First-principles data

Formula, Space group, Case, Theory, Remark, Result, expt.
ordered Ge0.25Si0.75O2, "C2, No. 5", -, GGA-PBEsol, -, average volume per atom 14.8 A^3/atom, -
CuCsCl2Br, "Cmcm, No. 63", -, GGA-PBEsol, -, average volume per atom 27.0 A^3/atom, -
lithium hydride, "Fm-3m, No. 225", "(110) slab, 14.1 Å film", PET-OMat-S (machine-learned potential), -, surface energy γ 0.73 J m-2, -
SiSn, F-43m, "(110) surface, 6.4 Å film, hydrogen-capped", GGA-PBE, doubtful: it includes the strain energy of another functional's geometry, surface energy γ relative to the bulk crystal and gas-phase H2 0.287 J m-2, -
Mo2WTa2, "Cm, No. 8", -, GGA-PBE, -, formation energy from the elements -0.09 eV/atom, -
FeCo, "Cmmm, No. 65", "(100) slab, 5.6 Å film", GGA-PBEsol, -, electronic density of states near the Fermi level (within about 0.2 eV) 1.086 states/eV per atom; degree of spin polarisation around E_F -66.55 %; largest atomic spin magnetic moment 2.892 Bohr magnetons, -
sodium tantalate, "R-3, No. 148", -, GGA-PBEsol, -, formation energy from the elements -2.68 eV/atom, "NaTaO3 (orthorhombic perovskite, Pnma): formation enthalpy = -1378 kJ/mol (powder, 298 K, oxide melt solution calorimetry with thermochemical cycle)"
Ga2AlP3, I-4m2, "(100) surface, 3.9 Å film", r²SCAN, -, E_vac − E_CBM 3.66 eV, -
titanium trisulfide, "P2_1/m, No. 11", "nanosheet, 1 layer", PBE+D3(BJ), -, E_vac − E_CBM 5.09 eV, -
In2AsSb, P3m1, "(11-20) surface, 4.4 Å film", GGA-PBEsol, -, E_vac − E_CBM 3.65 eV, -
MoSnO5, "Pmc2_1, No. 26", -, GGA-PBEsol, -, CBM effective mass 1.41 m₀, -
galena (lead sulfide), "Fm-3m, No. 225", "(001) slab, 8.9 Å film", TPSS, doubtful: it includes the strain energy of another functional's geometry, surface energy γ 0.23 J m-2, -
L10 NiFe, "P4/mmm, No. 123", -, revPBE, -, electronic density of states near the Fermi level (within about 0.4 eV) 0.748 states/eV per atom; degree of spin polarisation around E_F -51.48 %; largest atomic spin magnetic moment 2.733 Bohr magnetons, "Fe0.5Ni0.5 (alloy, Fm-3m): ordered moment = 2.6 μB (for Fe, neutron diffraction and magnetometry)"
stishovite (SiO2), P42/mnm, "(110) surface, 9.0 Å film", GGA-PBE, -, ionization energy 7.73 eV, SiO2 (amorphous): ionisation energy = 9.4 eV
cubic RbCdF3, Pm-3m, "neutral Cd vacancy, 40-atom cell", GGA-PBE, "doubtful: the moment doesn't fit the electron count, so bands are partly filled on this k-mesh", total magnetic moment per cell 0.750 Bohr magnetons; largest atomic spin magnetic moment 0.052 Bohr magnetons, -
ScTaS6, Pm, -, r2SCAN+D3(BJ), -, lattice constant a 5.059 Å; b 3.450 Å; c lattice constant 8.976 Å; mass per unit volume 4.468 g/cm³; mean nearest-neighbor separation 2.284 Å; conventional unit-cell parameter β 97.14 deg, -
Bi2Sr4O, "I4/mmm, No. 139", "(100) slab, 10.1 Å film", GGA-PBEsol, doubtful: it includes the strain energy of another functional's geometry, surface energy γ 0.82 J m-2, -
SbGaSe2Te, R3m, -, PBE+D3(BJ), -, average volume per atom 25.1 A^3/atom, -
InBP2, "R3m, No. 160", -, optB86b-vdW, doubtful: the gap is so narrow that the bands may be crossed or inverted, "computed direct gap E_g,dir 0.277 eV", -
zinc silicate, "Pbam, No. 55", "(010) slab, 9.4 Å film", PBE0, -, ionization energy 6.97 eV, -
Si3GeSn2, P1, "neutral Sn-on-Si antisite (site 4 of 6), 24-atom cell", LDA, -, computed HOMO-LUMO energy gap ΔE_HL 0.000 eV, -
beta-gold monoselenide, -, "(010) slab, 5.6 Å film", GGA-PBEsol, -, surface energy γ 0.83 J m-2, -
PNbS4, "I-4, No. 82", "(100) slab, 8.4 Å film", GGA-PBEsol, "doubtful: the cells may differ in a second way, such as a distortion that only some of them made, so their differences needn't come from the stated change", "computed direct gap E_g,dir 0.530 eV", -
ordered GaSe0.25S0.75, "Cm, No. 8", "nanosheet, 1 layer", PBEsol+D3(BJ), -, hole conductivity effective mass (directional harmonic mean) 4.243 m₀, -
Ti3YO6, "R3, No. 146", -, optB88-vdW, doubtful: it includes the strain energy of another functional's geometry, excess enthalpy over a mechanical mixture of R-3c Y2O3 and R-3c Ti2O3 75.92 meV atom⁻¹, -
SnTiS4, "P2/m, No. 10", -, PBE+D3(BJ), -, average spacing between adjacent layers 5.567 Å, -
InAl2P3, I-4m2, "(100) surface, 5.9 Å film", GGA-PBEsol, -, E_vac − E_CBM 5.08 eV, -
Cu2AgCo2, "C2/m, No. 12", -, RPBE, doubtful: it includes the strain energy of another functional's geometry, formation energy from the elements 0.31 eV/atom, -
PdPt3Ge2Si2, "Pm, No. 6", -, LDA, -, electronic density of states near the Fermi level (within about 0.4 eV) 0.270 states/eV per atom, -
NbTaAlScO8, "Cm, No. 8", -, MACE-MPA-0+D3(BJ) (machine-learned potential), -, S-wave velocity of the polycrystalline material 3.508 km/s; Debye temperature from elastic constants 498.1 K, -
ordered Hf0.25Ti0.25Zr0.5O2, "I-42m, No. 121", "neutral hafnium interstitial, 24-atom cell", r²SCAN, doubtful: a label or description may not fit the structure that was computed, largest host-atom relaxation distance 2.402 Å, -
ordered NaCl0.6I0.4, "C2/m, No. 12", "(100) slab, 18.4 Å film", PW91, -, surface energy γ 0.26 J m-2, -